Computed values

| Formula | Symmetry | System | Theory | Remark | Result | expt. |
|---|---|---|---|---|---|---|
| RuNbTi3 | #160 | - | GGA-PBEsol | - | electronic DOS in a window of about ±0.4 eV centered on the Fermi energy 1.088 states/eV per atom; arithmetic mean of the Voigt and Reuss shear moduli 63.35 GPa; VRH Young's modulus 168.1 GPa; highest Gamma-point phonon wavenumber of the calculated cell 255.3 cm^-1; E_mix (ref. Ti4Ru and Nb4Ru, both R-3m) -4.543 meV/atom; Poisson's ratio ν_H in the Hill approximation 0.327 | - |
| Ta2Zr2SiGe | #74 | - | r2SCAN+rVV10 | - | electronic DOS in a window of about ±0.4 eV centered on the Fermi energy 0.423 states/eV per atom | - |
| indium | #63 | - | LDA | - | electronic DOS in a window of about ±0.4 eV centered on the Fermi energy 0.449 states/eV per atom; orientationally averaged unscreened plasma frequency 10.42 eV; directionally averaged resistivity–mean free path product 7.048 10⁻¹⁶ Ω m² | In (I4/mmm): plasma energy = 10.9 eV (unrestricted Drude plus two-Lorentz fit) |
| Ga4Ta4Sc3Hf | #107 | - | r2SCAN+D3(BJ)-ATM | - | electronic DOS in a window of about ±0.4 eV centered on the Fermi energy 0.643 states/eV per atom | - |
| BaPdSe | Cmcm | - | optB88-vdW | - | electronic DOS in a window of about ±0.4 eV centered on the Fermi energy 0.066 states/eV per atom | - |
| ZnSc2Mg2 | #139 | - | SCAN+rVV10 | - | electronic DOS in a window of about ±0.4 eV centered on the Fermi energy 0.801 states/eV per atom | - |
| Ni2Pd2GeSi | #99 | - | r²SCAN | - | electronic DOS in a window of about ±0.4 eV centered on the Fermi energy 0.194 states/eV per atom; highest Gamma-point phonon wavenumber of the calculated cell 411.9 cm^-1 | - |
| Nb3TaBC3 | #8 | - | SCAN | - | electronic DOS in a window of about ±0.4 eV centered on the Fermi energy 0.322 states/eV per atom | - |
| Sn8PtZn3 | #221 | - | LDA | doubtful | electronic DOS in a window of about ±0.4 eV centered on the Fermi energy 0.482 states/eV per atom | - |
| Rh2Mo4Nb5Ta | #139 | - | r²SCAN | - | electronic DOS in a window of about ±0.4 eV centered on the Fermi energy 0.662 states/eV per atom; highest Gamma-point phonon wavenumber of the calculated cell 265.3 cm^-1; E_mix (ref. Ta3Mo2Rh and Nb3Mo2Rh, both P4/mmm) 1.094 meV/atom | - |
| PtPd2RuGe2 | #115 | - | GGA-PBEsol | - | electronic DOS in a window of about ±0.4 eV centered on the Fermi energy 0.757 states/eV per atom; highest Gamma-point phonon wavenumber of the calculated cell 294.6 cm^-1 | - |
| Mn3Cd3S2Se4 | #164 | - | GGA-PBEsol | not the ground state | electronic DOS in a window of about ±0.4 eV centered on the Fermi energy 0.359 states/eV per atom; spin polarization near E_F -7.14 %; arithmetic mean of the Voigt and Reuss shear moduli 33.85 GPa; VRH Young's modulus 85.66 GPa; second-order elastic constant C11 105.1 GPa; second-order elastic constant C12 36.63 GPa | - |
| MoTa3 | #123 | - | GGA-PBEsol | - | electronic DOS in a window of about ±0.4 eV centered on the Fermi energy 1.081 states/eV per atom | - |
| GaAl2Zn6V3 | #12 | P = 2 GPa | GGA-PBEsol | - | electronic DOS in a window of about ±0.4 eV centered on the Fermi energy 0.397 states/eV per atom | - |
| Sc2Au2CuAg | I4/mmm | - | N12 | - | electronic DOS in a window of about ±0.4 eV centered on the Fermi energy 0.398 states/eV per atom; highest Gamma-point phonon wavenumber of the calculated cell 242.2 cm^-1 | - |
| Pd6AgAu3Sn2 | Cm | - | HSE06 | - | electronic DOS in a window of about ±0.4 eV centered on the Fermi energy 0.246 states/eV per atom | - |